First-principles data

BLYP run on VZrF₆ in I4/mmm finished: theoretical E_g = 1.01 eV
PBE run on TaNiSi2 in Pmn21 finished: formation energy per atom = -0.32 eV per atom
SevenNet-l3i5 (machine-learned potential) run on BaTiO3 in Amm2 finished: lowest zone-center optical phonon frequency (negative if imaginary) = 13.94 cm⁻¹
r2SCAN run on In₂Sc₅YN₈ in R3m finished: cell parameter a = 3.258 angstrom, unit-cell parameter c = 63.12 angstrom, density ρ = 5.627 g/cm^3, mean nearest-neighbor separation = 2.279 angstrom, min. Y–1NN distance = 2.350 angstrom, distance from Y to its farthest first-shell neighbor = 2.374 angstrom
r²SCAN+rVV10 run on TaPtS4 in P2/m finished: DOS within ~0.2 eV of E_F = 0.544 states/eV per atom
HSE06@PBE run on gold sesquioxide in Fdd2, pressurized to 6 GPa finished: theoretical E_g^dir = 2.794 eV
r2SCAN run on Zn₃CdS₂Te₂ in Cmm2, +0.5% strain applied along the [001] axis finished: electron band mass = 0.15 m0
LDA run on MgCdZnO3 in P3m1, +2% biaxial strain in the (11-20) plane finished: mean atomic volume = 10.7 A^3/atom
HSE06@PBE run on NaZn2BO3F2 in R32, at 5 GPa finished: theoretical E_g^dir = 5.560 eV
PBEsol run on NiFeLi₂O₄ in I-4m2 finished: cell parameter a = 4.006 angstrom, unit-cell parameter c = 8.122 angstrom, density ρ = 4.903 g/cm^3, mean nearest-neighbor separation = 1.915 angstrom, min. Li–1NN distance = 2.007 angstrom, distance from Li to its farthest first-shell neighbor = 2.197 angstrom
PBEsol run on cubic double perovskite WCdSr₂O₆ finished: electron band mass = 2.06 m0
LDA run on AuInSe2 in I4/mcm finished: mean atomic volume = 21.2 A^3/atom
PET-OMat-S+D3(BJ) (machine-learned potential) run on anhydrous magnesium chloride in P-4m2 finished: mean atomic volume = 26.0 A^3/atom; vs experiment: MgCl2 (P-3m1): volume 22.68 Å³/atom (diffraction)
SevenNet-l3i5 (machine-learned potential) run on In₄Ag₄Se₇S in R3m finished: formation energy per atom = -0.33 eV per atom
PBEsol run on Ti₂Sc₂O₇ in C2/m, +0.75% strain applied along the [100] axis finished: distance from Sc to its farthest first-shell neighbor = 2.168 angstrom, avg. transverse strain ε_T = -0.314 %
SevenNet-0 (machine-learned potential) run on InGaSb2 in P3m1 finished: lowest zone-center optical phonon frequency (negative if imaginary) = 41.33 cm⁻¹
Tersoff (force field) run on GeSi₂ in Cm, -0.75% strain applied along the [001] axis finished: strain energy per atom = 0.474 meV atom⁻¹, applied uniaxial stress (σ > 0 for tension) = -0.969 GPa
PBEsol run on ordered ZnTe₀.₂₅Se₀.₇₅ in P-43m finished: lowest zone-center optical phonon frequency (negative if imaginary) = 65.17 cm⁻¹
optB88-vdW run on LiRhAl2 in Fm-3m finished: DOS within ~0.2 eV of E_F = 0.374 states/eV per atom, mean magnitude of the group velocity on the Fermi surface = 8.170 10⁵ m/s
HSEsol run on wurtzite CuCl in P63mc finished: theoretical E_g = 2.26 eV; vs experiment: CuCl (zincblende, F-43m): band gap 3.4 eV
PBEsol run on cubic GeTiO₃ finished: Poisson's ratio (Voigt–Reuss–Hill average) = 0.305, longitudinal wave velocity of the polycrystalline aggregate = 7.988 km/s, v_t (polycrystal) = 4.235 km/s, θ_D^el = 627.9 K
SevenNet-0 (machine-learned potential) run on ZrSnSrBaO₆ in Pmmm (remark: without LO-TO splitting) finished: highest optical phonon frequency at Γ = 742 cm⁻¹
PBE run on Sn₂ZrS₆, two-dimensional crystal, biaxial strain ε_∥ = -0.5% finished: EA = 5.71 eV
rVV10 run on MoAsBr in P-6m2 (remark: without LO-TO splitting) finished: highest optical phonon frequency at Γ = 214 cm⁻¹